DFT results

CaCu2O4(110) slab (space group I4_1/a, tetragonal)
functional: the study of adsorption in HSE06 (starting from r2SCAN's structures)
E_ads of NH3 (HSE06): -1.24 eV

Mg3ZnS4 (space group I-42m)
functional: r²SCAN
magnetization M: 0.00 μ_B/atom

BaCa2(CO3)2F2 (space group Cmcm)
functional: r²SCAN
volume: 13.2 Å^3/atom
measured: volume 13.27 Å³/atom (diffraction)

Y2MnSbO7 (space group Imma, orthorhombic)
functional: HSE06
computed min. direct gap: 2.22 eV

GaAl4Sb5 (space group R3m, rhombohedral)
functional: r²SCAN
enthalpy of formation: -0.26 eV atom⁻¹

AuGe2Si21O48 (space group C2, monoclinic)
functional: PBE0
computed min. direct gap: 1.97 eV
mass per unit volume: 2.92 g/cm3
energy relative to competing phases: 71 meV/atom

ErAgTe2(11-20) slab (space group P3m1, trigonal)
functional: r²SCAN
E_surf: 0.44 J m-2

Ti6ON(11-23) slab (space group P-31c, trigonal)
functional: r²SCAN
E_surf: 2.22 J m-2

γ-Cu5Zn8(100) slab
functional: PBEsol
work function Φ: 4.55 eV

Ba2Cu2S3(10-1) slab (space group C2/m, monoclinic)
functional: r²SCAN
E_surf: 0.42 J m-2

cubic pyrochlore Pb2Ta2O7
functional: HSE06
computed min. direct gap: 2.66 eV
bandgap calculated with spin–orbit coupling (SOC): 2.56 eV

Chevrel phase CdMo6Se8
functional: r²SCAN
mass per unit volume: 6.95 g/cm3
energy relative to competing phases: 31 meV/atom
E_coh per atom: 4.27 eV atom⁻¹
total DOS at the Fermi energy: 0.65 per eV per atom

Sc2NbCrC3 (space group C2/m, monoclinic)
functional: r²SCAN
volume: 13.1 Å^3/atom

Ba7SrAl16O32 (space group P1, triclinic)
functional: r²SCAN
shear modulus: 40 GPa
Young modulus: 106 GPa

Cs2NiO2 (space group I4/mmm, tetragonal)
functional: r2SCAN+U+rVV10
mass per unit volume: 4.65 g/cm3
energy relative to competing phases: -6 meV/atom

YMgCo2Ni2 (space group Imm2), (011) surface
functional: r²SCAN
ΔE_O* (r2SCAN): -2.079 eV

ThRu2B2 (space group Fddd, orthorhombic)
functional: PBEsol
magnetization M: 0.00 μ_B/atom

LaC2IO6(010) slab (space group C2/c, monoclinic)
functional: r2SCAN+rVV10
E_surf: 0.42 J m-2

Na2TeO4 (space group Pbcn, orthorhombic)
functional: r²SCAN
enthalpy of formation: -1.55 eV atom⁻¹
measured: Na2TeO4 (phase not stated): formation enthalpy -1309 kJ/mol

Tb2Se3 (space group Pnma)
functional: HSE06
remark: without spin-orbit coupling
hole Fermi surface complexity factor (HSE06): 1.2
smallest principal hole effective mass (HSE06): 0.32 m0
HSE06 hole effective mass along the heaviest direction: 1.59 m0
smallest HSE06-calculated vertical energy distance from the hole band to the next band near the VB edge: 0.28 eV
assured HSE06 complexity factor for holes: 1.2
assured valence-band density of states effective mass at the HSE06 level: 0.66 m0

Al2GeTe (space group P-3m1, trigonal)
functional: r2SCAN+rVV10
volume: 27.5 Å^3/atom

Si2Se (space group Cmcm)
functional: r2SCAN+rVV10
shear modulus: 27 GPa
Young modulus: 67 GPa

Nb5Pd2 (space group Fmmm, orthorhombic)
functional: r2SCAN+rVV10
mass per unit volume: 9.56 g/cm3
energy relative to competing phases: 13 meV/atom
E_coh per atom: 6.31 eV atom⁻¹
total DOS at the Fermi energy: 0.76 per eV per atom

SrCa3Ag4 (space group Pmm2, orthorhombic)
functional: r²SCAN
magnetization M: 0.00 μ_B/atom

Al2Ge2O7 (space group C2/c, monoclinic)
functional: the study of doping limits (r2SCAN, against HSE06's band edges)
E_CBM − E_pin for n-type doping: 1.28 eV
p-type Fermi-level pinning energy above the valence-band maximum: 1.84 eV

WTe3O12 (space group P-1, triclinic)
functional: r²SCAN
volume: 11.7 Å^3/atom

Zr3C2 (space group R-3m), interstitial B
functional: r²SCAN
remark: for that concentration alone
binding energy E_b of one inserted B atom: 1.09 eV

GdNi3AlB (space group P6/mmm, hexagonal)
functional: r²SCAN
volume: 13.0 Å^3/atom

CaPo (space group Fm-3m)
functional: r2SCAN+rVV10
computed band gap: 1.72 eV

MgCdSe2 (space group Pna21)
functional: r2SCAN+rVV10
hydrogenic donor binding energy: 42.4 meV
orbit radius of a donor electron in the hydrogenic model: 21.4 Å
static dielectric constant for point-charge screening: 7.9

AgAu5 (space group C2/m, monoclinic)
functional: r²SCAN
enthalpy of formation: -0.04 eV atom⁻¹

YSb3Se6 (space group P2_1/m, monoclinic)
functional: the study of doping limits (r2SCAN+rVV10, against HSE06's band edges)
E_CBM − E_pin for n-type doping: 0.74 eV